Calculated properties

When SeOF2 (seleninyl difluoride) in P1 (external pressure of 3 GPa) is calculated with rVV10, the V/N is 14.3 Å^3/atom. In experiments on SeOF2 (Pca21) at ambient pressure, the volume is 16.44 Å³/atom (diffraction).
When AlInO2 in I4mm is calculated with PBEsol, the V/N is 15.0 Å^3/atom.
When Si4Ge3Sn in Pm is calculated with HISS+SOC, the V/N is 22.4 Å^3/atom.
We ran HISS on WMo3C4 in Pmm2 and found that its V/N is 10.0 Å^3/atom.
When Sc4Te3SeS3 in C2 is calculated with PET-OMAD-S+D3(BJ) (machine-learned potential), the V/N is 22.2 Å^3/atom.
We ran LDA on K2TlCl3 in Immm and found that its V/N is 29.0 Å^3/atom.
We ran LDA on Sn5S2Se2Te in R3m and found that its V/N is 25.5 Å^3/atom.
When Ag2BrCl in Cmmm is calculated with PBEsol, the V/N is 28.4 Å^3/atom.
When Li2Na2STe in P4mm is calculated with PBEsol, the V/N is 22.4 Å^3/atom.
We ran r2SCAN on SnGe5 in P3m1 (at 4.5 GPa) and found that its V/N is 23.4 Å^3/atom.
We ran LDA on HfTiSi in I4/mmm and found that its V/N is 16.3 Å^3/atom.
We ran PET-OMat-S (machine-learned potential) on MoRuIrO6 in P3m1 (+0.5% biaxial strain in the (0001) plane) and found that its V/N is 10.0 Å^3/atom.
We ran PBEsol on Sn2Si7C in R3m (-1.5% biaxial strain in the (0001) plane) and found that its V/N is 20.0 Å^3/atom.
We ran HISS on Zn2Hg4Se5Te in P3m1 and found that its V/N is 27.7 Å^3/atom.
When Ga2AlNAs2 in Cm is calculated with HSE06, the V/N is 18.9 Å^3/atom.
We ran OFR2 on TaV3Ga2C2 in P3m1 and found that its V/N is 12.3 Å^3/atom.